DD-RSH-CAM predicts that O substituting for Br in hexagonal LaBr3 (space group P63/m) (8.33% O) (remark: doubtful: the cells may differ in a second way, such as a distortion that only some of them made, so their differences needn't come from the stated change) has a calculated largest energy gap near the Fermi level of 3.674 eV and a calculated electronic gap between occupied and empty levels of 3.674 eV. As measured, undoped LaBr3 (P63/m) has a band gap of 5.9 eV.

HSE predicts that Al$_6$AuAg$_5$Sc$_6$ (space group P3, No. 143) has a formation energy per atom of -0.5 eV per atom.